When a (110)-oriented surface of MgHfCu4 (space group F-43m, cubic) is calculated with r2SCAN, the E_vac − EF is 4.29 eV.
We ran r2SCAN on the (121) surface of Ti5NbIr6 (space group Immm) and found that its surface energy γ is 2.59 J/m².
We ran r2SCAN on a (11-20)-oriented surface of hexagonal perovskite Ba3MgSb2O9 and found that its valence band maximum below the vacuum level is 6.07 eV.
When a (20-23)-oriented surface of PtAs (space group P63/mmc, hexagonal) is calculated with r2SCAN, the E_vac − EF is 4.98 eV.
When Ba2Bi2O5 (space group P21/c, monoclinic) (pH: 7) is calculated with a Pourbaix diagram (r2SCAN, with tabulated energies of ions and oxides), the energy above the Pourbaix hull at pH = 7 and E = 1.23 V is 0.39 eV per atom, the fraction of non-O, non-H atoms dissolved or released as gas at pH 7 and 1.23 V is 50 % and the Pilling–Bedworth ratio for the O-containing solids formed at pH 7 and 1.23 V is 0.5.
When a (111)-oriented surface of TcFe8 (space group Fmmm, orthorhombic) is calculated with r2SCAN, the surface energy γ is 2.58 J/m².
When Ca2YW2O8(AsO4) (space group I41/a) is calculated with r2SCAN+rVV10, the bulk modulus K is 117 GPa.
When Ba2YGaTe5 (space group Cmc21) is calculated with r2SCAN, the bulk modulus K is 30 GPa.
We ran HSE06, as a correction to r2SCAN+rVV10 on a (100)-oriented surface of Ag2SnSe2S (space group Cmc21, orthorhombic) and found that its IP (HSE06, most stable facet) is 5.77 eV and its electron affinity (EA) from the HSE06 hybrid functional is 4.86 eV.
When a (013)-oriented surface of HfWRe (space group Imma, orthorhombic) is calculated with r2SCAN, the surface energy γ is 3.21 J/m².
We ran r2SCAN on Cu24Ti3Mo4TcSe32 (space group I-42m, tetragonal) and found that its bulk modulus K is 38 GPa.
We ran r2SCAN on σ-Ta11Rh4 and found that its magnetization M is 0.00 μB per atom.
We ran G0W0 with spin-orbit coupling on CaBi2Ta2O9 (space group Cmc21) and found that its computed band gap is 4.60 eV.
When Mg14Ga2O17 (space group Fmm2, orthorhombic) is calculated with r2SCAN+U, the magnetization M is 0.00 μB per atom.
When a (111)-oriented surface of Cu6MoO8 (space group Pm-3, cubic) is calculated with the study of adsorption in HSE06 (starting from r2SCAN's structures), the adsorption energy E_ads of OH calculated with the HSE06 hybrid functional is 0.31 eV.
We ran HSE06 on Pb8CrTi7O24 (space group Pm-3m, cubic) (remark: with spin-orbit coupling) and found that its energy relative to the most stable decomposition products is 76 meV/atom.
When CsCl-type IrGa (space group Pm-3m) (no spin) is calculated with r2SCAN, the computed band gap is 0.00 eV.
When CuGa3As2Te2 (space group P-4m2, tetragonal) is calculated with HSE06, the ΔHf is -0.42 eV per atom.
We ran r2SCAN+rVV10 on Ti3Tc2Ag (space group P4/mmm, tetragonal) and found that its ΔHf is -0.40 eV per atom.
When cadmium orthostannate (Cd2SnO4) (space group Pbam, orthorhombic) is calculated with r2SCAN, the ion-clamped dielectric constant (r²SCAN) is 4.72.
When a (01-18)-oriented surface of CdGaSbTe (space group R3m, rhombohedral) is calculated with band alignment in G0W0 (on r2SCAN's bands), the E_vac − E_VBM at the G0W0 level is 5.56 eV and the one-shot GW electron affinity at the most stable facet is 4.83 eV.
We ran HSE06 on SrCrO4 (space group P21/c) and found that its computed minimum vertical gap between the valence and conduction bands is 4.31 eV.
When a (001)-oriented surface of CeMnGe (space group P4/nmm, tetragonal) is calculated with RPBE, the hydrogen adsorption energy calculated with the RPBE functional is -0.36 eV, the nitrogen adsorption energy calculated with the RPBE functional is -0.70 eV and the RPBE adsorption energy difference E_ads(H) − E_ads(N) is 0.34 eV.
We ran r2SCAN on chromium monosilicide (CrSi) (space group P213, cubic) (remark: the magnetic order is undecided) and found that its maximum local magnetic moment is 2.05 μB, its magnetisation μ0M is 0.28 T, its magnitude of the spin polarisation of the Fermi-level density of states is 6 % and its energy gain of the FM state over the most stable alternative spin configuration is -20 meV per magnetic atom.
When a (010)-oriented surface of CuBeGaSe3 (space group Cm, monoclinic) is calculated with the study of adsorption in HSE06+D4 (starting from r2SCAN's structures) (remark: at this coverage), the ΔE_H* (HSE06+D4) is 0.84 eV.
We ran r2SCAN+D4 on [BO2(OH)](HNO3)15(XeF2)16 (space group Cm, monoclinic) and found that its crystal density is 3.31 g cm⁻³ and its energy relative to the most stable decomposition products is 182 meV/atom.
When a (001)-oriented surface of Hf3Ge (space group P42/n, tetragonal) is calculated with r2SCAN, the surface energy γ is 1.97 J/m².
We ran r2SCAN+U on LiCr3O8 (space group Pnnm, orthorhombic) and found that its shear modulus is 45 GPa and its tensile modulus is 107 GPa.
We ran a calculation of Ce³⁺'s light (PBEsol ΔSCF and a learned potential's force constants) on barium tetragermanate (BaGe4O9) (space group P321, trigonal) and found that its bandwidth of each component of the Ce³⁺ emission doublet at 300 K is 165 meV.
We ran r2SCAN+rVV10 on realgar (arsenic(II) sulfide) (space group P21/c, monoclinic) and found that its crystal density is 3.60 g cm⁻³, its energy relative to the most stable decomposition products is 22 meV/atom and its cohesive energy (E_coh) is 3.21 eV per atom. Experimentally, it has a density of 3.56 g/cm³ (realgar, 298 K).
We ran r2SCAN+U on Li2CoSi4O10 (space group P212121, orthorhombic) and found that its ΔHf is -2.74 eV per atom.
We ran r2SCAN on ScZr15Si16 (space group Cm, monoclinic) and found that its bulk modulus K is 146 GPa.